Calculated properties

| crystal | symmetry | case | method | remark | result | measured |
|---|---|---|---|---|---|---|
| ordered Cd₀.₅Zn₀.₅S₀.₇₅Se₀.₂₅ | P3m1, no. 156 | ε_[0001] = +1%, uniaxial | DFT (PBEsol) | - | energy difference ΔE with respect to the unstrained lattice 0.589 meV per atom; applied uniaxial stress (σ > 0 for tension) 0.938 GPa | - |
| WMn22B6 | F-43m | - | DFT (PBE) | - | maximum local spin moment 2.620 Bohr magnetons | - |
| Ga₅AlP₆ | Cm, no. 8 | - | DFT (PBE) | doubtful | average electron effective mass 0.35 m_0 | - |
| BiSbSe₂Te | - | isolated sheet | DFT (PBEsol) | - | VBM depth below vacuum 5.58 eV | - |
| SnPt₂S₆ | P3̄m1, no. 164 | - | PBE+D3(BJ) | - | cell parameter a 3.605 Å; lattice parameter c 15.34 Å; ρ 6.746 g cm⁻³; ⟨dNN⟩ 2.455 Å | - |
| Al₂GaNSb₂ | P3m1, no. 156 | - | DFT (r2SCAN) | - | average volume per atom 23.1 A^3/atom | - |
| NbW₃SSe₇ | P3m1, no. 156 | ε_[11̄00] = +2%, uniaxial | PBE+D3(BJ) | - | calculated E_gap 0.00 eV | - |
| MgZnO2 | P-3m1 | -1.2% uniaxial strain along [11-20] | DFT (r2SCAN) | - | average volume per atom 9.5 A^3/atom | - |
| HgGe₂Br₆ | P3̄m1, no. 164 | - | rSCAN | - | calculated E_gap 2.02 eV | - |
| ordered W₀.₇₅Mo₀.₂₅STe | P3m1, no. 156 | (0001) biaxial strain, ε = -1% | rev-vdW-DF2 | - | average volume per atom 21.0 A^3/atom | - |
| rutile TiO2 | P42/mnm | +2.25% shear strain between [100] and [001] | GW (G0W0@PBE) | - | calculated E_gap 3.10 eV | unstrained TiO2 (rutile, P42/mnm): band gap = 3.05 eV (approximate) |
| Na₂PdGeO₄ | P3̄m1, no. 164 | - | DFT (PBEsol) | - | ρ 4.347 g cm⁻³; ⟨dNN⟩ 2.092 Å; cell parameter a 3.161 Å; lattice parameter c 12.76 Å; mean distance d_avg of the 6 nearest atoms from the Pd site 2.076 Å | - |
| LaCu₂ | P6/mmm, no. 191 | - | rSCAN | - | average volume per atom 20.7 A^3/atom | volume = 20.76 Å³/atom (diffraction) |
| Be₂InN₂Cl | P6̄m2, no. 187 | - | DFT (PBE) | doubtful | orientationally averaged electronic relative permittivity εr,∞ 6.605; long-wavelength refractive index n∞ averaged over polarisation directions 2.570 | - |
| ordered K₀.₅Na₀.₅ZnF₃ | Fm3̄m, no. 225 | at 3 gigapascals | DFT (PBE) | - | lowest Γ-point phonon frequency excluding acoustic modes (imaginary reported as negative) -105.8 cm^-1 | - |
| ZrCl₄ | P2/c, no. 13 | - | DFT (LDA) | - | average volume per atom 25.0 A^3/atom | volume = 27.82 Å³/atom (diffraction) |
| InGa2P3 | I-4m2 | -1.2% uniaxial strain along [100] | DFT (PBEsol) | - | average volume per atom 21.6 A^3/atom | - |
| MgZr₂O₅ | Cmcm, no. 63 | - | GLLB-SC | - | average electron effective mass 1.90 m_0 | - |
| NbMoV₂O₈ | Pmmm, no. 47 | (001) in-plane biaxial strain of +1.6%, no out-of-plane cell relaxation | DFT (PBE) | - | ⟨dNN⟩ 1.997 Å; distance from niobium to the closest atom in its first coordination shell 1.987 Å; distance from niobium to the furthest atom in its first coordination sphere 2.008 Å | - |
| ZrTi7N8 | C2/m | - | DFT (PBEsol) | - | cell parameter a 10.43 Å; lattice parameter b 6.029 Å; lattice parameter c 5.202 Å; ρ 5.799 g cm⁻³; ⟨dNN⟩ 2.090 Å; lattice parameter β (conventional cell) 109.5 degrees | - |
| ScAlO3 | Imma | - | rigid-ion Morse (force field) | without LO-TO splitting | ω_max(Γ) 854 cm^-1 | - |
| TiGeO₄ | F4̄3m, no. 216 | at 3 gigapascals | MACE-MPA-0+D3(BJ) (machine-learned potential) | without LO-TO splitting | ω_max(Γ) 995 cm^-1 | - |
| wurtzite CuBr | - | - | DFT (PBEsol) | - | calculated minimum vertical band gap 0.452 eV | CuBr (F-43m): optical gap = 2.97 eV (the lowest exciton, extrapolated to 0 K) |
| ordered Hf₀.₇₅Zr₀.₂₅C | Cmmm, no. 65 | - | rev-vdW-DF2 | - | calculated E_gap 0.00 eV | - |